Calculated properties

According to r2SCAN-L, Y3TiN4 [Cmmm] has a computed band gap of 0.00 eV.
At the DFT-r2SCAN level, CuPt-type GaAs0.5Sb0.5 (ε_biax = +3% in the (0001) plane) shows a lattice strain perpendicular to the (0001) planes of -1.255 %.
At the r2SCAN+D3(BJ) level, AuS2I [C222_1] (remark: without LO-TO splitting) shows an ω_max(Γ) of 623 cm⁻¹.
According to DFT-PBEsol, HfZrGa [P4/nmm] has a bulk modulus K of 114 GPa.
At the rVV10 level, Sn2S3 [C2/m] shows a volume of 24.0 Å3/atom. As measured, Sn2S3 (Pnma) has a volume of 23.34 Å³/atom (diffraction).
According to PBEsol+D3(BJ), SC16 gallium arsenide (ε_biax = +1.5% in the (111) plane) has a strain-induced change in total energy of 4.119 meV atom⁻¹ and an average in-plane stress (tensile positive) of 2.164 GPa.
At the MACE-MPA-0 (machine-learned potential) level, bromellite (beryllium oxide) (uniaxially strained by -1% along [11-20]) shows a strain-induced change in total energy of 0.759 meV atom⁻¹ and a uniaxial stress (tension positive) of -3.485 GPa.
According to DFT-r2SCAN, ordered Cs0.5K0.5Br0.5I0.5 [R3m] (uniaxially strained by -1% along [0001]) has a strain-induced change in total energy of 0.144 meV atom⁻¹ and a uniaxial stress (tension positive) of -0.097 GPa.